DFT results

At the HSE06 level, Ca3Sc4O9 [R3] (on the lattice of Sr3Sc4O9) shows a calculated smallest direct gap of 5.542 eV.
According to CAM-B3LYP, HfPb2GeO8 [Pmmm] (on the lattice of HfSn2GeO8) has a calculated smallest direct gap of 5.329 eV.
At the HSE06 level, MgZn4S4Se [R3m] (+3% biaxial strain in the (0001) plane) shows a calculated smallest direct gap of 2.718 eV.
At the HSE06 level, Zn4STe3 [R3m] shows a calculated smallest direct gap of 1.387 eV.
According to DSH, Cs3AuBr2 [I4/mmm] has a calculated smallest direct gap of 4.523 eV.
At the HSE06+D3 level, AuC2N3 [Cmcm] (+2.4% biaxial strain in the (001) plane) shows a calculated smallest direct gap of 3.961 eV, an energy relative to the unstrained cell of 0.260 meV/atom and a mean in-plane stress, positive in tension of 0.369 GPa.
According to DD-r2SCANH+SOC, LaSc3InN5 [Imm2] (on the lattice of YSc3InN5) has a calculated smallest direct gap of 1.067 eV.
At the DD-RSH-CAM level, KSr2O6I [R-3] (+1.5% biaxial strain in the (11-20) plane, other dimensions held) shows a calculated smallest direct gap of 7.323 eV.
At the EV93 level, SrO (strontium monoxide) [P63/mmc] (on the lattice of BaO) shows a calculated smallest direct gap of 2.608 eV. When SrO (Fm-3m) is measured, the smallest direct gap is 5.79 eV (at X, at an unstated temperature, by optical measurements, on a single crystal).
At the DD-r2SCANH level, BiN (bismuth(III) nitride) [C2/m] shows a calculated smallest direct gap of 1.167 eV.
According to HISS, normal spinel magnesium aluminium oxide (-1% uniaxial strain along [110]) has a calculated smallest direct gap of 8.392 eV.
At the SCAN0 level, LaAlTe2 [Pm] (-3.6% uniaxial strain along [001]) shows a calculated smallest direct gap of 1.543 eV.
At the MGGAC level, rocksalt aluminium nitride (at 5 GPa) shows a calculated smallest direct gap of 7.630 eV. When AlN (F-43m) is measured, the smallest direct gap is 5.93 eV (film, spectroscopic ellipsometry).
At the HSE06+D3 level, GaS [R-3m] shows a calculated smallest direct gap of 2.682 eV. Experimentally, GaS (3-layer polytype, R-3m) has a band gap of 2.55 eV (film, room-temperature photoluminescence).
According to rSCAN, NaS (disodium disulfide) [P-6m2] has a calculated smallest direct gap of 1.735 eV.
At the HSE06 level, MgBe2F6 [P-31m] shows a calculated smallest direct gap of 10.99 eV.
At the r2SCAN+SOC level, In2Al3N5 [R-3m] shows a calculated smallest direct gap of 2.914 eV.
At the GW (G0W0@r2SCAN) level, BeHgMg2Se4 [R3m] (on the lattice of BeHgMg2S4) shows a calculated smallest direct gap of 2.341 eV.
According to DD-r2SCANH, Cd4HgSSe4 [R3m] (+0.8% biaxial strain in the (0001) plane) has a calculated smallest direct gap of 1.139 eV.
At the HISS+SOC level, CaMgBiBr [R-3m] (on the lattice of CaMgBiI) shows a calculated smallest direct gap of 1.621 eV.
According to HSEsol, Rb2Cu2HfS4 [C222] (+3% uniaxial strain along [001]) has a calculated smallest direct gap of 3.524 eV, an energy relative to the unstrained cell of 4.486 meV/atom and a uniaxial stress, positive in tension of 1.992 GPa.
According to rVV10, InBiS3 [C2/m] has a calculated smallest direct gap of 1.241 eV. Measurements on InBiS3 (Pnma) find a band gap of 1.3 eV (film, 500 nm, optical absorption).
At the HSE06 level, K2SrI4 [C2/m] shows a calculated smallest direct gap of 4.721 eV.
According to MS0, δ-TaNO has a calculated smallest direct gap of 2.209 eV. In experiments on TaNO (C2/m), the smallest direct gap is 2.59 eV (powder, optical).
At the PBEsol level, Bi2Sb4O8Te [P-1] shows a calculated smallest direct gap of 1.663 eV.
According to Hartree-Fock, In7As2Sb5 [R3m] has a calculated smallest direct gap of 4.795 eV.
At the HSE06+D3(BJ) level, MgNbVO2F8 [Cm] (+3.6% uniaxial strain along [100]) shows a calculated smallest direct gap of 4.808 eV, an energy relative to the unstrained cell of 2.742 meV/atom and a uniaxial stress, positive in tension of 1.640 GPa.
According to HSE12, KNaHgTe2 [I-4m2] has a calculated smallest direct gap of 1.120 eV.
At the M08-SO level, Li5NCl2 [Immm] (on the lattice of Li5NBr2) shows a calculated smallest direct gap of 4.940 eV.
At the HSE06 level, GaAl3N4 [C2/m] shows a calculated smallest direct gap of 4.907 eV. In the lab, Al0.75Ga0.25N (alloy, wurtzite, P63mc) shows a band gap of 5.25 eV (film, 300 K, deep-UV photoluminescence).
According to r2SCAN+rVV10, Sn3Ge2S10 [P-3m1] (-0.8% biaxial strain in the (0001) plane) has a calculated smallest direct gap of 1.313 eV.
At the HSE06 level, MgZnO2 [P-4m2] shows a calculated smallest direct gap of 3.436 eV. Experimentally, MgZnO2 (alloy, P63mc) has a band gap of 4.5 eV (film).